First-principles data

At the vdW-DF2 level, monoclinic InGa₃O₆ (Cm) (remark: doubtful) shows a hole effective mass (harmonic mean over directions) of 2.646 m0.
At the GGA-PBEsol level, cubic SrLaZnSbO₆ (F4̄3m) shows a conduction-band effective mass of 0.25 m0.
According to r²SCAN, tetragonal WMo₄ (I4/mmm) (remark: doubtful: it includes the strain energy of another functional's geometry) has a formation energy per atom of 0.4 eV per atom.
Experimentally, MgSe (F-43m) has a band gap of 4.05 eV (zinc blende, 300 K). At the GW (G0W0 from PBE) level, zinc-blende magnesium selenide (F4̄3m) shows a computed Eg (direct) of 4.163 eV.
At the revPBE+D3(BJ) level, orthorhombic Ga₃PAsSb (Imm2) shows a B0 of 70 GPa.
According to r²SCAN, double perovskite barium indium tantalate (remark: doubtful) has a conduction-band effective mass of 2.46 m0.
At the GGA-PBE level, rhombohedral VCo₂AlO₆ (R3) (remark: doubtful) shows a D(E) averaged from about 0.2 eV below to about 0.2 eV above EF of 0.283 states/eV per atom, a DOS spin polarization near EF of -92.29 % and a largest single-site spin moment (m_max) of 2.327 μB.
According to GGA-PBE, Ta3NbRu4 (I4/mmm) has a cell length a of 4.332 Å, a unit cell dimension c of 13.68 Å, a density of 13.45 g/cm3, a mean nearest-neighbor separation of 2.726 Å, a shortest Ru nearest-neighbour distance of 2.693 Å and a maximum first-shell bond length around ruthenium of 3.208 Å.
At the MS2 level, cubic Nb₃Cu (Pm3̄m) shows a D(E) averaged from about 0.2 eV below to about 0.2 eV above EF of 1.266 states/eV per atom and a Fermi velocity averaged over the Fermi surface of 3.686 10⁵ m/s.
At the GGA-PBE level, cubic LiIn (Pm3̄m) (cell parameters taken from LiPb) shows a mean nearest-neighbor separation of 3.087 Å and a ⟨d⟩ from the In site to its 8 NNs of 3.087 Å.
According to PBE+U, tetragonal Gd₂NiGa₁₀ (I4/mmm) has a magnetization M of 0.0 μB/atom.
At the GGA-PBE level, orthorhombic CaFeOS (Cmcm) shows a formation energy per atom of -1.5 eV per atom.
Experiment gives unstrained CoSi2 (Fm-3m) a volume of 12.87 Å³/atom (diffraction). At the RPBE level, fluorite-type CoSi2 (Fm-3m) (-1% biaxial strain in the (001) plane) shows a mean atomic volume of 13 Å³ per atom.
At the r²SCAN level, orthorhombic BaTeF₆ (Fdd2) (+2% [010] uniaxial strain, lateral dimensions fixed) (remark: doubtful) shows a hole effective mass (harmonic mean over directions) of 4.864 m0.
At the GGA-PBEsol level, cubic rubidium zinc fluoride ((110) biaxial strain, ε = -1%) shows a static dielectric constant ε0 of 8.
According to PW91, an atomically thin sheet of GST124 has a computed Eg (direct) of 0.911 eV.